{"formula": "Mo3Fe3Al2C2", "sg": "P-4m2, #115", "xc": "DFT-PBE", "a-axis length [Å]": 4.002, "c [Å]": 7.914}
{"formula": "Si5C3", "sg": "P-43m, #215", "case": "indium atom occupying a silicon lattice site (In_Si) (next to 4 Si), site fraction 1/20", "xc": "LAK", "remark": "doubtful: the moment doesn't fit the electron count, so bands are partly filled on this k-mesh", "total spin magnetic moment of the cell [μB]": 0.852, "max. atomic spin moment ms [μB]": 0.177}
{"formula": "FePt (11-20)", "sg": "R-3m, #166", "case": "film thickness 9.4 Å", "xc": "revPBE", "magnetization M [μB per atom]": 1.63}
{"formula": "Na2CdCl4 (010)", "sg": "Pbam, #55", "case": "film thickness 11.8 Å", "xc": "PET-MAD-S 1.6 (machine-learned potential)", "surface energy σ [J/m2]": 0.26}
{"formula": "Si3C", "sg": "P3m1, #156", "case": "neutral oxygen in an interstitial position (O_i), calculated in a cell of 36 atoms", "xc": "PBEsol+D3(BJ)", "density of states within about 0.4 eV of the Fermi energy [states/eV per atom]": 0.209}
{"formula": "Nb2CN", "sg": "R-3m, #166", "case": "neutral nitrogen vacancy (V_N), vs. pure elements, 28 atoms/cell", "xc": "PET-MAD-S 1.6 (machine-learned potential)", "formation enthalpy [eV]": 1.44}
{"formula": "LiC", "sg": "Immm, #71", "case": "neutral lithium vacancy (V_Li), calculated in a cell of 32 atoms", "xc": "DFT (LDA)", "total spin magnetic moment of the cell [μB]": 1, "max. atomic spin moment ms [μB]": 0.115}
{"formula": "In3GaTe2Se2", "sg": "P3m1, #156", "case": "neutral indium on the tellurium site (In_Te) (next to 3 Ga), vs. pure elements, 32 atoms/cell", "xc": "PBE+D3(BJ)", "formation enthalpy [eV]": 1.91}
{"formula": "RhIrO4 (100)", "sg": "Cmmm, #65", "case": "film thickness 9.6 Å", "xc": "DFT-PBE", "average nearest-neighbor distance ⟨dNN⟩ [Å]": 1.964, "slab thickness between the outermost nuclei [Å]": 8.835, "shortest interatomic distance [Å]": 1.917}
{"formula": "As4Te3Se3", "case": "sheet", "xc": "RPBE+D3", "remark": "doubtful", "conduction band minimum below the vacuum level [eV]": 3.51}
{"formula": "Ta2N", "sg": "P-3m1", "case": "Se substituting for N, 1 in 9", "xc": "DFT-PBEsol", "a-axis length [Å]": 3.125, "c [Å]": 4.887, "doped-site bond distance d_avg, averaged over the 6 nearest neighbours [Å]": 2.403, "relative change in volume per atom [%]": 4.595}
{"formula": "FePtNi2 (110)", "sg": "Pmmm, #47", "case": "film thickness 8.4 Å", "xc": "DFT (LDA)", "density of states within about 0.2 eV of the Fermi energy [states/eV per atom]": 1.129, "spin polarization near the Fermi level [%]": -59.93, "max. atomic spin moment ms [μB]": 3.014}
{"formula": "α-MoO3", "sg": "Pnma, #62", "case": "sheet, 1-layer", "measured": "MoO3 (Pnma): electron affinity 6.4 eV", "xc": "DFT-r2SCAN", "conduction band minimum below the vacuum level [eV]": 6.90}
{"formula": "TiTaSi4", "sg": "F222", "case": "(110) surface, 6.2 Å film", "xc": "DFT-PBE", "E_vac − EF [eV]": 4.05}
{"formula": "Ga3AlIn2N6 (10-10)", "sg": "P31m, #157", "case": "film thickness 4.9 Å", "xc": "HSE06@PBE", "conduction band minimum below the vacuum level [eV]": 4.11}
{"formula": "Cd3HgTe4 (010)", "sg": "Cm, #8", "case": "film thickness 11.5 Å", "measured": "Cd0.75Hg0.25Te (alloy, F-43m): optical gap 1.03 eV (film, electrodeposited, annealed at 300 C, optical absorption)", "xc": "DFT (LDA)", "calculated band gap [eV]": 1.30}
{"formula": "alpha-GeSe", "case": "sheet, N = 3 layers", "xc": "rev-vdW-DF2", "energy of cleavage [J/m2]": 0.47}
{"formula": "HfZr3O8", "sg": "Pmm2", "case": "neutral Zr vacancy (site 2 of 2), 24-atom cell", "xc": "DFT-PBE", "average outward movement of the atoms coordinating the defect site [Å]": 0.129, "displacement d_max of the most displaced host atom [Å]": 0.183}
{"formula": "TaNbC2", "sg": "R-3m, #166", "case": "neutral oxygen in an interstitial position (O_i), calculated in a cell of 28 atoms", "xc": "DFT-PBE", "density of states within about 0.4 eV of the Fermi energy [states/eV per atom]": 0.317}
{"formula": "wurtzite CdO", "measured": "CdO (Fm-3m): volume 12.95 Å³/atom (diffraction)", "xc": "DFT-PBEsol", "average volume per atom [A^3/atom]": 16.2}
{"formula": "LiOH", "sg": "P4/nmm, #129", "case": "sheet, 1-layer", "xc": "HSE06+D4", "conduction band minimum below the vacuum level [eV]": 0.84}
{"formula": "Fe3Ni20B6", "sg": "Fm-3m, #225", "case": "zinc atom occupying a nickel lattice site (Zn_Ni) (3-fold site), site fraction 1/20", "xc": "MACE-MPA-0 (machine-learned potential)", "substitution energy E_sub [eV]": 0.61}
{"formula": "Cr2F5", "sg": "C2/c, #15", "case": "vanadium atom occupying a chromium lattice site (6-fold site), site fraction 1/8", "xc": "DFT-r2SCAN", "total spin magnetic moment of the cell [μB]": 27, "max. atomic spin moment ms [μB]": 3.707}
{"formula": "antifluorite K2Se", "measured": "formation enthalpy -395 kJ/mol (298 K)", "xc": "DFT (LDA)", "enthalpy of formation [eV atom⁻¹]": -1.14}